Simulation summary

Nb6InSi [F4_132, cubic] / linear response in r2SCAN / electron-phonon mass enhancement parameter λ 1.56
CoNi3Si8 [C2/m, monoclinic], spin-orbit: if heavy / phonons alone in r2SCAN, at 300 K / ρph(300 K) from r2SCAN with any SOC correction 6.73 micro-ohm cm / electron mean free path λ at room temperature (r2SCAN, with any SOC correction) 36.9 nm
Ba3AgBi4O12 [Im-3, cubic] / DFT (r2SCAN) / V/N 16.0 Å³/atom
GaSiCN [P3m1], (11-20) surface / DFT (r2SCAN) / surface energy 2.34 J m⁻²
(100) tetragonal zircon BiVO4 surface / DFT (r2SCAN) / surface energy 0.38 J m⁻²
K2HfTe2Cl [P6_3/mmc, hexagonal] / r2SCAN+rVV10 / formation energy from the elements -1.45 eV atom⁻¹
HfTi3OsIr3Sb4 [R3m, rhombohedral] / DFT (r2SCAN) / modulus of rigidity (G) 58 GPa / Young's modulus 156 GPa
TlNbI3Br3 [R3], (10-10) surface / r2SCAN+rVV10 / surface energy 0.19 J m⁻²
Sc2O3 [C2/m, monoclinic] / r2SCAN0 / V/N 11.9 Å³/atom; vs expt.: Sc2O3 (Ia-3): volume 11.92 Å³/atom (diffraction)
BeHfSiO5 [P1, triclinic] / DFT (r2SCAN) / V/N 10.9 Å³/atom
Na2ZnSnGe4 [I-42d, tetragonal] / DFT (r2SCAN) / calculated band gap 0.74 eV
WS2 [P31m, trigonal] / hybrid DFT (HSE06) / calculated smallest direct gap 1.10 eV; vs expt.: WS2 (P63/mmc): smallest direct gap 1.97 eV (spectroscopic ellipsometry)
ZnBeTe2 [R3m, rhombohedral], temperature: 300 / r2SCAN+rVV10 / maximum directional lattice thermal conductivity at room temperature from the Boltzmann transport equation with r2SCAN 23.39 W/mK / direction-averaged phonon thermal conductivity of the isotopically pure crystal at room temperature from the Boltzmann transport equation with r2SCAN 23.99 W/mK / four-phonon (4ph) share of scattering among the phonons responsible for heat transport at room temperature from the Peierls–Boltzmann equation in r2SCAN 12.8 % / phonon MFP at 50% of cumulative κL at room temperature from the Boltzmann transport equation with r2SCAN 155.9 nm / lattice thermal conductivity κa at room temperature from r2SCAN BTE calculations 23.39 W/mK / κL along b at room temperature (r2SCAN, phonon BTE) 23.39 W/mK
V2O5 [P4/n, tetragonal], temperature: 900, carriers: electrons, doping: 19 / r2SCAN's bands with HSE06's correction to the gap (with spin-orbit coupling) / calculated band gap with SOC 2.70 eV; vs expt.: V2O5 (orthorhombic layered (Pmmn)): optical gap 2.38 eV (optical reflectance)
Sc2SeS [P63/mmc] / DFT (r2SCAN) / D_calc 4.35 g/cc / energy above the lowest-energy combination of other phases 90 meV atom⁻¹ / cohesive energy of the solid 5.31 eV atom⁻¹ / density of states at the Fermi level 0.43 per eV per atom
(211) Nb5GeSb2 surface [I4/mcm, tetragonal] / r2SCAN+rVV10 / E_vac − EF 3.90 eV